Computed values

1. As2 Ca1 Mg2 (space group P-3m1): SCAN volume 23.3 Å³/atom; vs lab value: volume = 23.26 Å³/atom (diffraction)
2. SnSi3C2Ge2 (space group P3m1): DFT-PBE volume 16.2 Å³/atom
3. In4 S1 Se3 (space group Pm-3m), +1.5% uniaxial strain along [111]: DFT (r2SCAN) density of states within about 0.2 eV of the Fermi level 0.477 states/eV per atom, energy relative to the unstrained cell 0.535 meV/atom, uniaxial stress, positive in tension 0.573 GPa
4. Bi3 Ga2 In1 (space group P3m1): DFT-PBE density of states within about 0.2 eV of the Fermi level 0.127 states/eV per atom
5. Bi1 Ca1 K1 O6 Zr1 (space group F-43m): RPBE mean electron mass 0.35 m_e
6. LiFeAs (space group P4/nmm), no spin: DFT (r2SCAN) (remark: doubtful: it includes the strain energy of another functional's geometry) energy relative to the ferromagnetic start 145.6 meV per Fe atom
7. ZrMoN2 (space group P-6m2), +1% biaxial strain in the (0001) plane: DFT-PBEsol (remark: without LO-TO splitting) top optical phonon 587 cm-1
8. GaTaC2 (space group P3m1), on the lattice of GaVC2: DFT-PBE density of states within about 0.4 eV of the Fermi level 0.302 states/eV per atom
9. Hf1 N1 Ta1 (space group P31m), on the lattice of TaNbN: DFT (r2SCAN) mean distance to the nearest neighbour 2.152 Å, mean distance from the Hf site to its 3 nearest neighbours 2.180 Å
10. Ba1 Nb3 O6 (space group R3m), +1% uniaxial strain along [0001]: DFT (r2SCAN) theoretical band gap 0.00 eV
11. Cr1 Se1 Te1 (space group P3m1), +1.5% shear strain between [0001] and [11-20]: rev-vdW-DF2 density of states within about 0.2 eV of the Fermi level 0.526 states/eV per atom, mean Fermi velocity 4.312 10⁵ m/s, spin polarisation near the Fermi level 55.47 %, largest spin moment on one atom 2.581 μB, energy relative to the unstrained cell 0.289 meV/atom, shear stress 0.267 GPa
12. Ge6 Si3 Sn1 (space group Cm), -1.2% uniaxial strain along [100]: DFT-PBEsol energy relative to the unstrained cell 1.432 meV/atom, uniaxial stress, positive in tension -1.674 GPa
13. Mg3 Te8 Zn5 (space group Pm): DFT-PBE mean distance from the Te site to its 4 nearest neighbours 2.736 Å
14. Co1 Fe1 (space group C2/m), +3% uniaxial strain along [010]: EAM (force field) energy relative to the unstrained cell 5.543 meV/atom, uniaxial stress, positive in tension 5.377 GPa
15. S1 Se1 Sn1 (space group P-3m1), +1.5% biaxial strain in the (0001) plane, other dimensions held: PBE+D3(BJ) hole mass (harmonic mean over directions) 0.665 m_e, energy relative to the unstrained cell 4.691 meV/atom, mean in-plane stress, positive in tension 2.015 GPa
16. Ag1 I2 In1, 2D form, -1.6% uniaxial strain along a shortest lattice vector: LAK electron affinity 3.17 eV